Computed values

tetragonal GaB2N2P (No. 119); PBEsol+D3 (remark: without LO-TO splitting); top optical phonon 933 cm⁻¹
rhombohedral Na2LiRhCl6 (No. 146), +1.6% [0001] uniaxial strain, lateral dimensions fixed; r2SCAN+rVV10+SOC; calculated band gap 2.26 eV
rhombohedral ScAlN2 (No. 160), P = 6 GPa; DFT (r2SCAN); lattice constant a 3.220 Å; lattice constant c 16.10 Å; density 3.443 g/cm³; mean distance to the nearest neighbour 1.927 Å; shortest distance from Sc to its first shell of neighbours 2.023 Å; longest distance from Sc to its first shell of neighbours 2.119 Å
RbAlPH (P63mc), +1.5% biaxial strain in the (0001) plane; DFT-PBEsol; calculated band gap 2.03 eV
trigonal Ir2Cd3 (No. 164); DFT-PBEsol; elastic constant C33 290.5 GPa; elastic constant C44 29.43 GPa; Poisson's ratio (Hill average) 0.386; longitudinal speed of sound in a polycrystal 3.738 km/s; transverse speed of sound in a polycrystal 1.612 km/s; elastic Debye temperature 203.6 K
orthorhombic Ti3Pt3SnSi2 (No. 44); hybrid DFT (HSE06); calculated smallest direct gap 1.708 eV
SrZn5 (P6/mmm); DFT (r2SCAN); volume 18.2 Å³ per atom [experiment: SrZn5 (Pnma): volume = 19.59 Å³/atom (diffraction)]
orthorhombic AgPt3 (No. 47), in the unit cell of RhPt3; r2SCAN+rVV10; density of states within about 0.2 eV of the Fermi level 1.184 states/eV per atom; mean Fermi velocity 3.153 10⁵ m/s
orthorhombic PdNiAuIn (No. 47); DFT-PBEsol; volume 15.3 Å³ per atom
rhombohedral PdCu2Sn4 (No. 166); SevenNet-0 (machine-learned potential); shear modulus (Hill average) 13.66 GPa; Young's modulus (Hill average) 38.53 GPa; elastic constant C11 90.75 GPa; elastic constant C12 67.74 GPa; elastic constant C13 63.84 GPa; elastic constant C33 75.40 GPa
hexagonal MgCu5 (No. 189); SevenNet-l3i5 (machine-learned potential); elastic constant C44 40.16 GPa; Poisson's ratio (Hill average) 0.365; longitudinal speed of sound in a polycrystal 4.600 km/s; transverse speed of sound in a polycrystal 2.122 km/s; elastic Debye temperature 304.5 K
triclinic Al5Ge3 (No. 1); MACE-MPA-0 (machine-learned potential); lowest optical phonon at the zone centre (negative if imaginary) 54.28 cm⁻¹
tetragonal AgAl3As2Te2 (No. 115); SCAN+rVV10 (remark: doubtful); hole mass (harmonic mean over directions) 0.610 m_e
tetragonal BSi2Sb (No. 122); vdW-DF2; energy of formation 0.21 eV per atom
monoclinic AuGeAs2 (No. 12); MACE-MPA-0 (machine-learned potential); shear modulus (Hill average) 24.95 GPa; Young's modulus (Hill average) 65.15 GPa; Poisson's ratio (Hill average) 0.305; longitudinal speed of sound in a polycrystal 3.280 km/s; transverse speed of sound in a polycrystal 1.736 km/s; elastic Debye temperature 209.3 K
cubic Hf2VPt (No. 225); DFT (r2SCAN); net moment 0.35 μB per atom
monoclinic TeBr3 (No. 8), P = 0.5 GPa; optB88-vdW; volume 33.6 Å³ per atom
Cs2AuAs (Cmcm), at 2 GPa; MACE-MPA-0 (machine-learned potential); volume 34.5 Å³ per atom
rutile OsO2; r2SCAN-L; volume 10.9 Å³ per atom [experiment: volume = 10.75 Å³/atom (diffraction)]
tetragonal MgGa2GeN4 (No. 121); WC; energy of formation -0.57 eV per atom
trigonal Mg2Zn4Se3Te3 (No. 156); DFT (r2SCAN) (remark: without LO-TO splitting); top optical phonon 317 cm⁻¹
Ba2TiGeO6 (Fm-3m); hybrid DFT (HSE06); calculated band gap 4.20 eV
TaWV2C4 (P2/m); DFT (r2SCAN); density of states within about 0.2 eV of the Fermi level 0.442 states/eV per atom
In3AlAs2Sb2 (Fmm2); DFT (r2SCAN); transverse speed of sound in a polycrystal 2.304 km/s; elastic Debye temperature 245.3 K
orthorhombic In2Ga3AlSb6 (No. 25); DFT-PBEsol; bulk modulus 48 GPa
rock-salt HfN (Fm-3m); PET-OMAD-S (machine-learned potential) (remark: without LO-TO splitting); top optical phonon 519 cm⁻¹
monoclinic PdSe2 (No. 14), P = 1 GPa; vdW-DF3-opt2; lowest optical phonon at the zone centre (negative if imaginary) 57.40 cm⁻¹
rhombohedral CuF3 (No. 167); HSE12 (remark: doubtful); calculated band gap 0.00 eV
monoclinic CuNbO3 (No. 12), (100) in-plane biaxial strain of +1.5%; DD-RSH-CAM; calculated smallest direct gap 3.130 eV [experiment: unstrained CuNbO3 (C2/m): smallest direct gap = 2.09 eV (powder, diffuse reflectance)]
trigonal RbLiSnCl6 (No. 149), P = 4 GPa; hybrid DFT (HSE06); calculated smallest direct gap 4.416 eV
cubic ZrTiZn4 (No. 216); hybrid DFT (HSE06); energy of formation -0.30 eV per atom
rhombohedral Li2AgBiF6 (No. 146); DFT-PBEsol (remark: without LO-TO splitting); top optical phonon 404 cm⁻¹